CHGNet 0.3.0 (machine-learned potential) predicts that the (11-20) facet of Si3C (P3m1) (5.1 Å slab) has a surface energy of 0.84 J/m2.
PBEsol gives the (10-10) facet of rhombohedral AlF3 (7.1 Å slab) an electron affinity of 3.69 eV.
r²SCAN gives hexagonal diamond (C) a lattice constant a of 2.503 Å, a lattice constant c of 4.169 Å, a density of 3.526 g/cm³, a mean distance to the nearest neighbour of 1.537 Å and a shortest distance between two atoms other than H of 1.537 Å. In the lab, it shows a = 2.52, c = 4.12 Å (diffraction). In the lab, C (phase not stated) shows a density of 3.5 g/cm³ (293 K, higher of two allotrope values).
PBE predicts that Sn3MoS8 (R-3m) has a density of states within about 0.4 eV of the Fermi level of 0.478 states/eV per atom.